- trigonal Cd₇ZnTe₈ (No. 156): PET-OMat-S (machine-learned potential) single-crystal elastic constant C44 11.72 GPa, VRH Poisson's ratio 0.329, polycrystalline longitudinal sound velocity 3.085 km s⁻¹, polycrystalline transverse sound velocity 1.559 km s⁻¹, elastic Debye temperature θD 158.3 K
- CdCu2O3 (I-4m2): PET-OMat-S (machine-learned potential) single-crystal elastic constant C44 30.13 GPa
- tetragonal GaSnTe₂ (No. 123): PET-OMat-S (machine-learned potential) single-crystal elastic constant C44 13.48 GPa, VRH Poisson's ratio 0.324, polycrystalline longitudinal sound velocity 3.282 km s⁻¹, polycrystalline transverse sound velocity 1.676 km s⁻¹, elastic Debye temperature θD 180.5 K
- L12 Pd₃Fe: DFT-PBEsol single-crystal elastic constant C44 106.3 GPa, maximum atom-resolved spin moment 3.244 μB, VRH Poisson's ratio 0.330, polycrystalline longitudinal sound velocity 5.207 km s⁻¹, polycrystalline transverse sound velocity 2.625 km s⁻¹, elastic Debye temperature θD 363.8 K [expt.: C44 90 GPa (L12 ordered (Cu3Au type), 80 K), ordered moment 3.1 μB (ordered, for Fe)]